First-principles data

Calculations on MgNi2Sb in Fm-3m with r2SCAN meta-GGA yield a mean atomic volume of 14.3 Å^3/atom. Experiment gives it a volume of 13.84 Å³/atom (diffraction).
Calculations on CaPdH2 in P4/mmm, #123 with r2SCAN+rVV10 yield a mean atomic volume of 11.8 Å^3/atom.
Calculations on HgBe2F6 in C2/c, #15 with r2SCAN+rVV10 yield a mean atomic volume of 11.5 Å^3/atom.
With rev-vdW-DF2, we obtain for vacancy-ordered double perovskite cesium tellurium bromide a mean atomic volume of 36.0 Å^3/atom. In the lab, it shows a volume of 35.71 Å³/atom (diffraction).
With DFT (PBEsol), we obtain for lead zirconate (PbZrO3) in Ima2, #46 a mean atomic volume of 14.1 Å^3/atom. In experiments on PbZrO3 (Pbam), the volume is 14.27 Å³/atom (100 K, diffraction).
Calculations on La2SmAl6 in P6/mmm, #191 with r2SCAN meta-GGA yield a mean atomic volume of 23.6 Å^3/atom.
With r2SCAN meta-GGA, we obtain for BaBAsO5 in P3121, #152 a mean atomic volume of 13.8 Å^3/atom. Measurements on BaBAsO5 (P31) find a volume of 13.54 Å³/atom (diffraction).
With r2SCAN meta-GGA, we obtain for Hf2N2S in P63/mmc, #194 a mean atomic volume of 14.2 Å^3/atom.
With r2SCAN meta-GGA, we obtain for NaLa in P-3m1, #164 a mean atomic volume of 37.4 Å^3/atom.
With r2SCAN meta-GGA, we obtain for Ca4SnSe5 in I4, #79 a mean atomic volume of 26.6 Å^3/atom.
Calculations on LiGaI2 in P21/m, #11 with r2SCAN+rVV10 yield a mean atomic volume of 36.1 Å^3/atom.
Calculations on Ca3Zr2Nb2N8 in C2 with DFT-LDA yield a mean atomic volume of 12.9 Å^3/atom.
Calculations on Ba2AgAlSi2 in P-4m2, #115 with r2SCAN+rVV10 yield a mean atomic volume of 25.8 Å^3/atom.
Calculations on cuprous oxide (Cu2O) in Pn-3m, #224 with r2SCAN+rVV10 yield a mean atomic volume of 12.6 Å^3/atom. Measurements on it find a volume of 12.97 Å³/atom (diffraction).
Calculations on YScZr3Te in Cmcm, #63 with r2SCAN meta-GGA yield a mean atomic volume of 24.5 Å^3/atom.
Calculations on NiCuZn in Imm2, #44 with r2SCAN meta-GGA yield a mean atomic volume of 11.6 Å^3/atom.
With HSE06+D3, we obtain for 12R-lead iodide in R-3m, #166 a mean atomic volume of 40.4 Å^3/atom. As measured, it has a volume of 41.84 Å³/atom (diffraction).
Calculations on PdCu2 in P-3m1 with DFT (PBE) yield a mean atomic volume of 13.2 Å^3/atom.
With r2SCAN+rVV10, we obtain for BaLuScTe4 in Pnma, #62 a mean atomic volume of 32.9 Å^3/atom.
Calculations on Ca2P2S6 in P21/c, #14 with r2SCAN+rVV10 yield a mean atomic volume of 21.7 Å^3/atom.
With r2SCAN meta-GGA, we obtain for anti-ThCr2Si2-type La2BiO2 a mean atomic volume of 23.7 Å^3/atom.
Calculations on Ba3PtO in Pnma with r2SCAN+rVV10 yield a mean atomic volume of 28.7 Å^3/atom.
With r2SCAN meta-GGA, we obtain for Ba6Sb4O9 in P3m1 a mean atomic volume of 23.3 Å^3/atom.
Calculations on SiSb in P63/mmc, #194 with r2SCAN meta-GGA yield a mean atomic volume of 29.9 Å^3/atom.